Calculated properties

Task: estimate the r²SCAN result for cubic SrO (strontia) (No. 221) (at 10 GPa).
Answer: calculated band gap 3.2 eV
In experiments on SrO (Fm-3m) at ambient pressure, the band gap is 5.8 eV.

Q: What does PBE0-1/3 give for monoclinic La7YO12 (No. 6) (at 3 GPa)?
A: The calculated band gap is 5.2 eV.

Q: What does HSE06 give for Cs2InBiI6 (Fm-3m) (-1.5% biaxial strain in the (111) plane)?
A: The calculated band gap is 0.9 eV.

Q: What does rVV10 give for monoclinic CS2 (carbon disulphide) (No. 15)?
A: The calculated band gap is 2.5 eV.

Task: estimate the r²SCAN result for tetragonal Y2IrZn (No. 123).
Answer: calculated band gap 0.0 eV

Q: What does HSE06 give for SrCaSn4 (P2/m)?
A: The calculated band gap is 0.0 eV.

Task: estimate the ωB97X result for monoclinic PbVO3 (No. 11) (ferromagnetic order).
Answer: calculated band gap 8.0 eV

Q: What does HSE06 give for orthorhombic KTlCdSnTe4 (No. 23)?
A: The calculated band gap is 1.7 eV.

Task: estimate the r²SCAN result for tetragonal MnAu5Al (No. 123).
Answer: calculated band gap 0.0 eV

Task: estimate the HISS+SOC result for GeH3F2NOS (P-1) (at 0.5 GPa).
Answer: calculated band gap 7.8 eV

Q: What does M05 give for trigonal Ga6NAs5 (No. 156)?
A: The calculated band gap is 0.7 eV.

Task: estimate the HSE06 result for tetragonal KGaTe2 (No. 122).
Answer: calculated band gap 2.1 eV

Task: estimate the HSE06 result for orthorhombic Pb3STe2 (No. 71).
Answer: calculated band gap 0.9 eV

Task: estimate the PBEsol+SOC result for MgFe3O4 (Pm-3m) (spins parallel).
Answer: calculated band gap 0.0 eV

Task: estimate the HSE06 result for trigonal HfTi3Si2C6 (No. 156) (uniaxial [11-20] strain of +1.6%).
Answer: calculated band gap 1.4 eV

Task: estimate the HSE06 result for monoclinic IrCuS4 (No. 10).
Answer: calculated band gap 0.5 eV

Q: What does OFR2 give for ScNbP2 (P4/mmm)?
A: The calculated band gap is 0.0 eV.

Q: What does BEEF-vdW give for hemusite (Cu6SnMoS8) (at 8 GPa)?
A: The calculated band gap is 0.8 eV.

Task: estimate the HSE06 result for monoclinic Sc2Ge2O7 (scandium pyrogermanate) (No. 15) (using the Al2Ge2O7 cell parameters).
Answer: calculated band gap 5.8 eV

Q: What does LDA give for tetragonal P2S2Te (No. 139)?
A: The calculated band gap is 0.0 eV.

Task: estimate the DD-RSH-CAM result for tetragonal Y2NbVO8 (No. 119) ((110) in-plane biaxial strain of +1%).
Answer: calculated band gap 6.6 eV

Q: What does HSE06+D3(BJ) give for cubic GeS2 (germanium(IV) sulfide) (No. 205)?
A: The calculated band gap is 0.0 eV.
In the lab, GeS2 (amorphous) shows an optical gap of 3.15 eV.

Task: estimate the HISS result for orthorhombic Zr3Co3Zn2Hg (No. 38) ((001) in-plane biaxial strain of -1.5%).
Answer: calculated band gap 0.0 eV

Task: estimate the HSE06 result for orthorhombic Al2B2NAs3 (No. 38).
Answer: calculated band gap 0.0 eV

Task: estimate the HSEsol result for orthorhombic BaCaAl4Se4Te4 (No. 21) (+1.5% [010] uniaxial strain, lateral dimensions fixed).
Answer: calculated band gap 2.8 eV

Q: What does HSE06 give for rhombohedral Cd3Mg2Se4Te (No. 160)?
A: The calculated band gap is 1.2 eV.

Q: What does TM give for trigonal SnPt2SSe5 (No. 156)?
A: The calculated band gap is 0.0 eV.

Task: estimate the r²SCAN result for BaCdTiSe4 (P21/m) (+2% biaxial strain in the (100) plane).
Answer: calculated band gap 1.7 eV

Task: estimate the HSE06 result for tetragonal Cu4PtAl5 (No. 123).
Answer: calculated band gap 0.0 eV

Q: What does r²SCAN give for rhombohedral MgSn2As2 (No. 166)?
A: The calculated band gap is 0.0 eV.

Task: estimate the HSE06 result for rhombohedral LiYTi2O6 (No. 146) (+1% [11-20] uniaxial strain, lateral dimensions fixed).
Answer: calculated band gap 4.8 eV

Q: What does r2SCANh give for orthorhombic-I zirconium dioxide ((001) in-plane biaxial strain of +0.8%)?
A: The calculated band gap is 5.1 eV.
Experiment gives unstrained ZrO2 (P21/c) a band gap of 5.5 eV.